trigonal NbSSe (P-3m1) by GFN1-xTB (tight binding) (remark: doubtful: it relaxed to a cell whose proportions differ from the given one's by over 8%) -> DOS within ~0.2 eV of EF 1.443 states/eV per atom
BiTaS2Se2 (Cm), +1.5% uniaxial strain along [010] by PBE+D3(BJ) -> DOS within ~0.2 eV of EF 0.246 states/eV per atom, ΔE vs. the undeformed cell 1.419 meV atom⁻¹, uniaxial stress σ (positive in tension) 1.331 GPa
monoclinic Sn4SSeTe2 (Pm), fixed Ge4SSeTe2 cell by DFT (LDA) (remark: doubtful) -> DOS within ~0.2 eV of EF 0.064 states/eV per atom
tetragonal lithium gold arsenide (LiAu2As2) (I4/mmm), fixed LiAu2P2 cell by DFT (PBE) -> DOS within ~0.2 eV of EF 0.214 states/eV per atom
Sc2SeTe2 (Cm) by DFT (r2SCAN) (remark: doubtful) -> DOS within ~0.2 eV of EF 0.192 states/eV per atom
ZnHgSe2 (P4/mmm), at 1.5 GPa by LAK -> DOS within ~0.2 eV of EF 0.298 states/eV per atom, average band velocity magnitude at EF 6.103 10⁵ m/s
orthorhombic tantalum titanium palladium silicide (TaTi2PdSi4) (Pmmm), 10 GPa by DFT (PBEsol) -> DOS within ~0.2 eV of EF 0.647 states/eV per atom
rhombohedral lithium chloride (Li2Cl3) (R-3c) by AM05 -> DOS within ~0.2 eV of EF 1.111 states/eV per atom
hexagonal magnesium diboride by DFT (PBEsol) -> DOS within ~0.2 eV of EF 0.232 states/eV per atom, average band velocity magnitude at EF 8.448 10⁵ m/s
tetragonal intermetallic MnAu4 (I4/m) by DFT (LDA) (remark: doubtful: it relaxed to a cell whose proportions differ from the given one's by over 8%) -> DOS within ~0.2 eV of EF 0.288 states/eV per atom, near-EF spin polarization -3.32 %, highest spin magnetic moment among all atomic sites 3.792 Bohr magnetons; vs experiment: ordered moment = 4.15 μB (for Mn, ordered alloy)
θ-dinickel silicide by DFT (PBEsol) -> DOS within ~0.2 eV of EF 0.569 states/eV per atom
orthorhombic HfGeSi (Fdd2) by DFT (PBEsol) -> DOS within ~0.2 eV of EF 0.304 states/eV per atom
CoBi2GeO6 (R3) by LDA+U -> DOS within ~0.2 eV of EF 0.486 states/eV per atom, near-EF spin polarization -100 %, highest spin magnetic moment among all atomic sites 2.590 Bohr magnetons
monoclinic intermetallic CoCuAl5 (Cm) by DFT (LDA) -> DOS within ~0.2 eV of EF 0.444 states/eV per atom
rhombohedral cobalt nickel oxide (CoNiO2) (R-3m), uniaxially strained by +1.5% along [0001] by DFT (PBE) -> DOS within ~0.2 eV of EF 0.538 states/eV per atom, average band velocity magnitude at EF 1.591 10⁵ m/s, near-EF spin polarization -99.87 %, highest spin magnetic moment among all atomic sites 2.337 Bohr magnetons
cubic intermetallic AgCu2Sn (F-43m), 4 GPa by r2SCAN+rVV10 -> DOS within ~0.2 eV of EF 0.199 states/eV per atom, average band velocity magnitude at EF 13.40 10⁵ m/s
tetragonal strontium zirconium ruthenium oxide (Sr2ZrRuO6) (P4/mmm) by DFT (LDA) (remark: not the ground state) -> DOS within ~0.2 eV of EF 0.499 states/eV per atom, highest spin magnetic moment among all atomic sites 0.001 Bohr magnetons
ZrTi3Te4P2, two-dimensional (2D) nanosheet by PW91 -> DOS within ~0.2 eV of EF 0.431 states/eV per atom
monoclinic intermetallic Fe2Pt2PdNi (Cm), uniaxially strained by +1.2% along [100] by DFT (PBEsol) -> DOS within ~0.2 eV of EF 0.884 states/eV per atom, near-EF spin polarization -49.61 %, highest spin magnetic moment among all atomic sites 2.956 Bohr magnetons
hexagonal NbReS2Se2 (P-6m2), under biaxial strain of -3% in the (0001) plane by r2SCAN+D3(BJ) -> DOS within ~0.2 eV of EF 0.767 states/eV per atom, ΔE vs. the undeformed cell 28.23 meV atom⁻¹, ⟨σ∥⟩ (tension positive) -7.655 GPa
NbMoSe2Te2, sheet, +1.5% biaxial strain in its plane by WC -> DOS within ~0.2 eV of EF 0.477 states/eV per atom
rhombohedral Zr2CN (R-3m), under biaxial strain of +3% in the (0001) plane by LAK -> DOS within ~0.2 eV of EF 0.247 states/eV per atom, average band velocity magnitude at EF 8.269 10⁵ m/s
trigonal W4Cr2CN (P-3m1) by TPSS (remark: doubtful) -> DOS within ~0.2 eV of EF 0.701 states/eV per atom
orthorhombic intermetallic La2Co3 (Cmce) by DFT (PBEsol) -> DOS within ~0.2 eV of EF 0.902 states/eV per atom, near-EF spin polarization -28.30 %, highest spin magnetic moment among all atomic sites 0.780 Bohr magnetons; vs experiment: ordered moment = 0.35 μB (powder, for Co, neutron diffraction)